Within HSE06 hybrid DFT, Ti3TaIn2 in P4/mmm (pressure: 7.5 GPa) is found to have a lowest zone-centre optic mode frequency (negative when imaginary) of 105.4 cm⁻¹.

WNi3 in R-3m was studied in DFT (PBEsol), where its density of electronic states g(E) within roughly 0.4 eV on either side of the Fermi level equals 1.470 states/eV per atom, its degree of spin polarisation around EF equals 20.86 %, its highest phonon frequency at q = 0 for the cell used in the calculation equals 238.9 cm⁻¹ and its highest spin magnetic moment among all atomic sites equals 0.549 μ_B.

Within DFT (PBEsol), ordered Cs0.5Na0.5CdSb in P-3m1 is found to have an elastic modulus C33 of 29.00 GPa, an elastic modulus C44 of 13.55 GPa, a Voigt-Reuss-Hill Poisson ratio ν_VRH of 0.251, a polycrystalline longitudinal elastic wave velocity vl of 2.941 km/s, a transverse sound velocity vt of the polycrystalline aggregate of 1.697 km/s and a Debye temperature derived from elastic moduli of 177.6 K.

Within M06, Sb2Se2Te in R-3m ([11-20], [0001] shear strain component = +1.5%) is found to have a computed smallest direct gap of 1.712 eV.

Within SOGGA, CuIn4 in Pm-3m (remark: without LO-TO splitting) is found to have a top zone-centre optical mode of 258 cm⁻¹.

Within DFT (PBEsol), CdAu2Sn in Fm-3m is found to have a product of resistivity and electron mean free path, averaged over directions of 8.664 10⁻¹⁶ Ω m².

ordered In0.5Al0.5S in P-1 was studied in DFT-LDA (remark: doubtful: it includes the strain energy of another functional's geometry), where its enthalpy of formation equals -0.87 eV atom⁻¹.

ordered In0.25Al0.75P0.5Sb0.5 in Cm was studied in vdW-DF3-opt2, where its computed smallest direct gap equals 1.057 eV.

Within DFT-LDA, Pt3Pd5 in R-3m (in the unit cell of Pt3Ag5) (remark: doubtful) is found to have a density of electronic states g(E) within roughly 0.2 eV on either side of the Fermi level of 2.279 states/eV per atom.

RbGeAs in P3m1 was studied in SCAN+rVV10 (remark: doubtful: the gap is so narrow that the bands may be inverted), where its harmonic average of the effective mass of holes over crystal directions equals 0.228 m₀.

Within PBEsol+DMFT, NbAg4 in I4/m (-3% biaxial strain in the (001) plane) is found to have a maximum long-time d-shell magnetic moment in the paramagnetic phase of 0.669 μ_B, a largest instantaneous d-electron local moment of 1.965 μ_B and a mass enhancement m*/m of 1.405.

Within SOGGA, SrRhCoAs2 in I-4m2 is found to have a V/N of 18.2 Å^3/atom.

AgCuCdGeSe4 in I-4 was studied in PET-OMAD-S+D3(BJ) (machine-learned potential), where its V/N equals 23.2 Å^3/atom.

MgLaCuP2 in P3m1 (-2.4% biaxial strain in the (11-20) plane) was studied in r2SCAN meta-GGA, where its energy relative to the unstrained structure equals 12.76 meV per atom and its ⟨σ∥⟩ (tension positive) equals -4.262 GPa.

ordered ZnS0.5Te0.5 in P3m1 was studied in GAM, where its lowest zone-centre optic mode frequency (negative when imaginary) equals 34.67 cm⁻¹.

CaAgRhH6 in F-43m (uniaxial ε_[001] = +1.5%, ε⊥ = 0) was studied in DFT (PBEsol), where its energy relative to the unstrained structure equals 0.643 meV per atom and its uniaxial stress (+ tensile, − compressive) equals 1.486 GPa.

K2Li4BiSb in Pmm2 was studied in HISS, where its computed band gap Eg equals 1.34 eV.

VTi2Se4Te2 in C2/m was studied in HSE06 hybrid DFT (remark: doubtful: it includes the strain energy of another functional's geometry), where its enthalpy of formation equals -1.01 eV atom⁻¹.

Within N12, Y2Ir2Li in Immm is found to have a V/N of 19.3 Å^3/atom.

ordered Zr1.5Ti0.5N2O in Amm2 was studied in MACE-MPA-0 (machine-learned potential), where its transverse sound velocity vt of the polycrystalline aggregate equals 2.378 km/s and its Debye temperature derived from elastic moduli equals 311.1 K.

Within r2SCAN meta-GGA, Rh4Sb3AsSe4 in R3 is found to have a harmonic average of the effective mass of holes over crystal directions of 0.351 m₀, a highest phonon frequency at q = 0 for the cell used in the calculation of 253.2 cm⁻¹ and a ΔE_mix vs. P213 RhSbSe and P213 RhAsSe of 18.87 meV per atom.

L12 HfPt3 was studied in HSE06 hybrid DFT, where its V/N equals 16.0 Å^3/atom. When HfPt3 (P63/mmc) is measured, the volume is 15.83 Å³/atom (diffraction).

Within r2SCAN meta-GGA, In2SbTe in P4/mmm (remark: without LO-TO splitting) is found to have a top zone-centre optical mode of 134 cm⁻¹.

La2AsO2 in I4/mmm (in the unit cell of Y2AsO2) was studied in DFT (PBEsol), where its lowest zone-centre optic mode frequency (negative when imaginary) equals 129.1 cm⁻¹.

Within HSE03, MnFe2Ge3 in Cmmm is found to have a net spin moment of 1.41 μB per atom.

Mg2NBr in R3m was studied in PET-OMat-S (machine-learned potential) (remark: without LO-TO splitting), where its top zone-centre optical mode equals 423 cm⁻¹.

B4AlSb3As2 in Imm2 was studied in SevenNet-0 (machine-learned potential), where its lowest zone-centre optic mode frequency (negative when imaginary) equals 67.90 cm⁻¹.

Within DFT (PBEsol), B5P2AsBi2 in C2 is found to have a transverse sound velocity vt of the polycrystalline aggregate of 3.976 km/s and a Debye temperature derived from elastic moduli of 529.6 K.

GaAsSiTe in P3m1 (in the unit cell of GaAsSiSe) was studied in evGW@r2SCAN, where its computed band gap Eg equals 0.54 eV.

Within DFT (PBEsol), ordered Na0.5Cs0.5BaCl3 in R3 is found to have a VRH shear modulus G of 5.39 GPa, a polycrystalline Young's modulus (Hill) of 14.64 GPa, an elastic modulus C11 of 26.06 GPa, an elastic modulus C12 of 16.01 GPa and an elastic modulus C13 of 13.79 GPa.

Within vdW-DF, ordered Cd0.8Hg0.2Se0.2Te0.8 in I-4m2 is found to have a V/N of 36.2 Å^3/atom.

ordered Ta0.5Nb0.5W0.5Mo0.5 in P4mm was studied in DFT (PBEsol), where its V/N equals 16.4 Å^3/atom.